DFT results

SCAN gives Sn2SbAuTe5 (space group P3m1) (on the lattice of Ge2SbAuTe5) a density of states within about 0.2 eV of the Fermi level of 0.510 states/eV per atom. DFT-PBEsol gives VZrSr2O6 (space group P4/mmm) (+4.5% biaxial strain in the (001) plane, other dimensions held) a magnetic moment of 0.10 μB/atom. Measurements on CsF (Fm-3m) find a volume of 27.11 Å³/atom (diffraction). DFT (LDA) gives rock-salt caesium fluoride a volume of 24.5 Å³/atom. DFT-PBE gives HgCd2S2Se (space group P3m1) a volume of 27.6 Å³/atom.